compound; symmetry; system; method; remark; result; lab value
tetragonal Al2FeMgRh4; #123; -; MACE-MPA-0 (machine-learned potential); -; "shear modulus (VRH average) 94.02 GPa; isotropic Young's modulus in the Voigt–Reuss–Hill (VRH) scheme 241.5 GPa; elastic stiffness coefficient c11 322.7 GPa; elastic stiffness coefficient c12 109.3 GPa; elastic stiffness coefficient c13 132.9 GPa; elastic stiffness coefficient c33 282.9 GPa"; -
hexagonal plutonium(III) fluoride; #194; -; LDA+U; -; largest local magnetic moment (spin contribution) 4.405 μ_B; -
C18H12; C2/c; -; r2SCAN+D3(BJ); -; formation enthalpy -0.05 eV per atom; formation enthalpy = 145 kJ/mol (298.15 K, combustion calorimetry)
cubic lanthanum monophosphide; #221; -; r2SCAN; doubtful; average Fermi velocity 3.844 10⁵ m/s; -
rhombohedral Bi2S2Se; #166; -; PET-OMat-S+D3(BJ) (machine-learned potential); -; lowest Γ-point phonon frequency excluding acoustic modes (imaginary reported as negative) 42.12 cm^-1; -
BeCuGaSe3; Cc; +1% biaxial strain in the (001) plane; HSE06; -; volume per atom 20.6 Å3/atom; -
rhombohedral F6TlV; #148; on the lattice of TlCrF6; HSE06; doubtful; B0 36 GPa; -
trigonal S4Sn3Te2; #164; -; mBEEF; -; near-Fermi-level density of states (DOS, window half-width ≈ 0.2 eV) 0.260 states/eV per atom; -
triclinic C10H12N2Te4; #2; -; r2SCAN+D3(BJ); -; calculated bandgap 1.80 eV; -
Nb5Al2C2N; R-3m; -; r2SCAN; -; calculated bandgap 0.00 eV; -
cubic FeMnVZn; #216; -; PBEsol; doubtful; elastic Debye temperature θD 461.3 K; -
cubic MoRhTi2; #221; -; optB86b-vdW; doubtful: it includes the strain energy of another functional's geometry; energy relative to the Fm-3m ordering 0.750 meV atom⁻¹; -
hexagonal GeNi3Si2Ti3; #174; -; LDA; -; formation enthalpy -0.84 eV per atom; -
tetragonal CdPb4Se5; #139; -; DD-PBE0; -; calculated bandgap 0.58 eV; -
TaRh2; Cmmm; +0.75% biaxial strain in the (100) plane; PET-MAD-S 1.6 (machine-learned potential); -; volume per atom 15.0 Å3/atom; -
monoclinic C4H8CuN2O4; #14; at 4 GPa; MVS; -; net magnetic moment μ 0.05 μB/atom; -
hexagonal CuEu4PdZn2; #187; -; rVV10; -; net magnetic moment μ 3.66 μB/atom; -
W2C; P-31m; -; rSCAN; -; volume per atom 12.5 Å3/atom; -
orthorhombic Ag3Al2InSe6; #24; -; MACE-MPA-0 (machine-learned potential); -; formation enthalpy -0.57 eV per atom; -
KMg2BO3F2; R32; -; SevenNet-l3i5 (machine-learned potential); -; formation enthalpy -2.79 eV per atom; -
rhombohedral CoCu3O8Pt4; #166; -; PBEsol; -; "theoretical density 11.25 g cm⁻³; average nearest-neighbor distance ⟨dNN⟩ 1.926 angstrom; unit-cell parameter a 5.735 angstrom; unit cell dimension c 18.00 angstrom; mean bond length between the Pt site and its 2 nearest neighbours 1.960 angstrom"; -
A7 elemental phosphorus; #166; -1% uniaxial strain along [1-100]; rev-vdW-DF2; -; volume per atom 16.1 Å3/atom; unstrained P (Cmce): volume = 19.03 Å³/atom (293 K, diffraction)
monoclinic TaTi2W6; #12; -; PBEsol; -; B0 256 GPa; -
monoclinic ordered Ni2In0.5Ga2.5; #8; -; SOGGA; -; formation enthalpy -0.42 eV per atom; -